Computed values

compound, space group, theory, volume per atom [A^3/atom], observed
MgMnSnSe4, Imma, DFT (r2SCAN), 24.6, -
MnCrF6, P-1, r²SCAN+U, 11.9, -
SbSeI, Pnma, r²SCAN+D4, 32.6, volume 31.15 Å³/atom (diffraction)
Cs2AgVS4, Fddd, DFT-PBE, 32.8, volume 30.87 Å³/atom (diffraction)
NaGd2O2F3, R3m, DFT-PBE, 14.6, -
AuGaBr4, C2221, DFT (r2SCAN), 36.6, -
MnSbF8, C2/m, r²SCAN+U+rVV10, 12.7, -
Y2As, P-3m1, DFT-PBE, 29.6, -
Pd2SeCl2, Imm2, r²SCAN+rVV10, 21.4, -
MnCrIr2O5F3, P21/c, r²SCAN+U, 11.1, -
MnFe2S4, Fd-3m, r²SCAN+rVV10, 18.0, -
Cs2Ni3Sn5Bi2, P6/mmm, DFT (r2SCAN), 31.6, -
GdNiSi, P-6m2, DFT (r2SCAN), 18.6, -
NaGaSe2, Pna21, DFT-PBE, 28.1, -
U4BeSi3, Pm, DFT (r2SCAN), 18.3, -
La3AcO4Cl4, Pmm2, hybrid DFT (HSE06), 20.1, -